First-principles data

Formula; Symmetry; Case; experimental value; Functional; Remark; Result
Ag2CuPS4; I-4; -; -; HSE06 hybrid DFT; -; "calculated widest gap near the Fermi level 2.406 eV; calculated gap between filled and empty levels 2.406 eV"
KVS2O8; R-3; neutral vanadium self-interstitial, 36-atom simulation cell; -; r²SCAN+D3(BJ); -; "calculated widest gap near the Fermi level 1.651 eV; calculated gap between filled and empty levels 0.000 eV"
Bi2Si3O9; P63/m; Lu substituting for Bi, 1 in 4; -; HSE06 hybrid DFT; -; "calculated widest gap near the Fermi level 4.944 eV; calculated gap between filled and empty levels 4.944 eV"
Mg3BN3; P63/mmc; Te substituting for B, 1 in 6; -; HSE06 hybrid DFT; -; "calculated widest gap near the Fermi level 1.200 eV; calculated gap between filled and empty levels 1.200 eV; net spin moment of the cell 1 μB; largest spin moment on one atom 0.179 μB"
Rb2LaBiSe4; P2/m; Zn substituting for Bi, 1 in 4; -; HSE06 hybrid DFT; -; "calculated widest gap near the Fermi level 1.365 eV; calculated gap between filled and empty levels 1.365 eV; net spin moment of the cell 1 μB; largest spin moment on one atom 0.373 μB"
BaCa2MgSe4; Cmcm; substitutional iodine on the selenium site (next to 2 Mg), 6.25% I-doped; -; WC; -; "calculated widest gap near the Fermi level 2.037 eV; calculated gap between filled and empty levels 0.000 eV"
wurtzite-stannite copper zinc silicon selenide; -; substitutional iron on the copper site, 1 of 8 replaced; undoped Cu2ZnSiSe4 (orthorhombic, wurtzite-derived, Pmn21): band gap 2.2 eV; GW (G₀W₀@r²SCAN); -; "calculated widest gap near the Fermi level 0.897 eV; calculated gap between filled and empty levels 0.000 eV"
Cd2Zn2SeTe3; C2; S substituting for Te (site 1 of 2), 1 in 12; -; DD-RSH-CAM; -; "calculated widest gap near the Fermi level 1.938 eV; calculated gap between filled and empty levels 1.938 eV"
wolframite-type scandium niobate; P2/c; substitutional indium on the niobium site, 1 of 4 replaced; undoped ScNbO4 (monoclinic wolframite-type, P2/c): band gap 4.8 eV (powder, UV-vis diffuse reflectance); GW (G₀W₀@r²SCAN); -; "calculated widest gap near the Fermi level 3.488 eV; calculated gap between filled and empty levels 0.903 eV"
iron indium selenide; I-4; substitutional copper on the iron site, 1 of 5 replaced; -; sX-LDA; doubtful; "calculated widest gap near the Fermi level 1.228 eV; calculated gap between filled and empty levels 1.228 eV"
CdIn2GeAs4; I-42m; -; -; mBJ; -; "calculated widest gap near the Fermi level 0.522 eV; calculated gap between filled and empty levels 0.522 eV"
6H-silicon carbide; -; substitutional chromium on the silicon site (site 3 of 3), 1 of 24 replaced; undoped SiC (6H, P63mc): band gap 3.05 eV (298 K); DFT (PBEsol); -; "calculated widest gap near the Fermi level 0.678 eV; calculated gap between filled and empty levels 0.678 eV"
Sr2SnS3Se; Ama2; -; -; DFT-LDA; -; "calculated widest gap near the Fermi level 2.026 eV; calculated gap between filled and empty levels 2.026 eV"
copper indium telluride; I-42d; substitutional lithium on the copper site, 1 of 8 replaced; undoped CuInTe2 (chalcopyrite, I-42d): band gap 0.95 eV (298 K); HISS+SOC; -; "calculated widest gap near the Fermi level 1.317 eV; calculated gap between filled and empty levels 1.317 eV"
Ga5Al3P5As3; P1; substitutional silicon on the aluminum site (next to 1 As, 1 Ga and 2 P), 1 of 6 replaced; -; DFT-LDA; -; "calculated widest gap near the Fermi level 0.366 eV; calculated gap between filled and empty levels 0.000 eV"
CuAu-type copper indium sulfide; -; substitutional antimony on the indium site, 1 of 8 replaced; undoped CuInS2 (chalcopyrite, I-42d): band gap 1.53 eV (single crystal, 300 K, spectroscopic ellipsometry); DFT-LDA; -; "calculated widest gap near the Fermi level 0.438 eV; calculated gap between filled and empty levels 0.438 eV"
monoclinic arsenic triselenide; P21/c; substitutional tellurium on the selenium site (site 1 of 3), 1 of 24 replaced; undoped As2Se3 (P21/c): band gap 1.99 eV (single crystal, 10 K, electroabsorption); r²SCAN+D3(BJ); -; "calculated widest gap near the Fermi level 1.410 eV; calculated gap between filled and empty levels 1.410 eV"
K2TlCl3; Immm; -; -; HSE06 hybrid DFT; -; "calculated widest gap near the Fermi level 4.924 eV; calculated gap between filled and empty levels 4.924 eV"
MgMoN2; P63/mmc; -; -; DD-r²SCANH; -; "calculated widest gap near the Fermi level 1.212 eV; calculated gap between filled and empty levels 1.212 eV"
Mg3VO4; Cmmm; substitutional lithium on the magnesium site (site 1 of 2), 1 of 12 replaced; -; HISS; doubtful; calculated widest gap near the Fermi level 1.195 eV
K2AgCoH6; P-3m1; neutral potassium vacancy, 30-atom simulation cell; -; r2SCAN meta-GGA; -; "calculated widest gap near the Fermi level 1.831 eV; calculated gap between filled and empty levels 0.000 eV"
chalcopyrite silver aluminum sulfide; I-42d; -; band gap 3.13 eV (single crystal, room-temperature gap); mBEEF; -; "calculated widest gap near the Fermi level 2.768 eV; calculated gap between filled and empty levels 2.768 eV"
Sc3InN4; Pmmn; -; -; HSE12s; -; "calculated widest gap near the Fermi level 1.772 eV; calculated gap between filled and empty levels 1.772 eV"
Mg2YBiO6; R3; -; -; HISS; doubtful; calculated widest gap near the Fermi level 4.155 eV